Calculated properties

According to HSE06+D3, W4Sb3As3Se8 (P3) (no spin) has a mean atomic volume of 23.1 Å^3/atom.
At the r²SCAN+rVV10 level, CsRbTe (F-43m) shows a theoretical density of 3.50 g/cm3, an E_hull (compound itself excluded from the hull) of 47 meV atom⁻¹ and an E_coh of 2.57 eV atom⁻¹.
At the r²SCAN level, SrLa3Hf2Ru2O12 (P1) shows a G of 65 GPa and a modulus of elasticity of 174 GPa.
At the r²SCAN+rVV10 level, AcSi2 (P4_2/mmc) shows a theoretical density of 6.62 g/cm3, an E_hull (compound itself excluded from the hull) of 21 meV atom⁻¹, an E_coh of 5.10 eV atom⁻¹ and a DOS at the Fermi level of 0.44 per eV per atom.
At the r²SCAN+rVV10 level, the (110) surface of Cd30SnSe24S8 (P-43m) shows a γ_surf of 0.50 J/m^2.
At the r²SCAN level, CsTa10Nb4W12S4 (P4/mmm) shows a G of 51 GPa and a modulus of elasticity of 134 GPa.
At the r²SCAN+rVV10 level, GeSiTe2Se2 (C2) shows a formation enthalpy of -0.21 eV atom⁻¹.
According to r²SCAN, a (0 0 1)-oriented surface of Cr2O2(TeO3) (P-1) has a γ_surf of 0.26 J/m^2.
According to r²SCAN+rVV10, the (1-10) surface of Mg2SnSiP4 (P1) has a γ_surf of 0.97 J/m^2.
According to r²SCAN+U, CaFe5O9 (P2_1/c) has a mean atomic volume of 10.6 Å^3/atom.
According to PBEsol, fergusonite YNbO4 (C2/c) has a mean atomic volume of 12.1 Å^3/atom. In the lab, it shows a volume of 12.22 Å³/atom (diffraction).
At the HSE06 level, LiBiTiO4 (P2/c) shows a computed bandgap of 3.57 eV.
According to r²SCAN, LaY3N4 (P4/nmm) has a weighted surface energy of the Wulff shape of 0.54 J/m^2, a Wulff area fraction of the main facet family of 57 %, a flatness of the crystal's equilibrium form of 2.68, a degree of elongation of the equilibrium particle shape of 1, a sphericity of the Wulff shape of 0.72 and a formation energy of a 5 nm nanoparticle of -1.724 eV atom⁻¹.
According to r²SCAN, TiV2O7 (Pa-3) has a theoretical density of 2.77 g/cm3, an E_hull (compound itself excluded from the hull) of -18 meV atom⁻¹ and an E_coh of 6.14 eV atom⁻¹.
At the r²SCAN level, a (0001)-oriented surface of Li3Ti3Mo4Si4N16 (P3m1) shows a γ_surf of 0.06 J/m^2.
At the r²SCAN level, Ni3Zn3Pb (Cmcm) shows a formation enthalpy of -0.14 eV atom⁻¹.
According to r²SCAN+U, Ba2Sr3V3O13 (P6_3/m) has a G of 33 GPa and a modulus of elasticity of 86 GPa.
According to r²SCAN+rVV10, CsHf6Te2 (Cmce) has a mean atomic volume of 25.5 Å^3/atom.
At the r²SCAN+rVV10 level, LiNdSe2 (R-3m) shows a mean atomic volume of 24.5 Å^3/atom.
At the HSE06 level, Si39C41 (Cm) shows a computed bandgap of 2.83 eV.
At the r²SCAN level, ZnGeI4 (Cmcm) shows a bulk modulus B_0 of 19 GPa.
According to r²SCAN, FeNiAs (Pm) has a formation enthalpy of -0.13 eV atom⁻¹.
According to r²SCAN, a (0 0 1)-oriented surface of Zr2OsPd2Cd2 (I4/mmm) has a γ_surf of 0.75 J/m^2.
According to r²SCAN, Al2Si34C35O (Pmm2) has a bulk modulus B_0 of 223 GPa.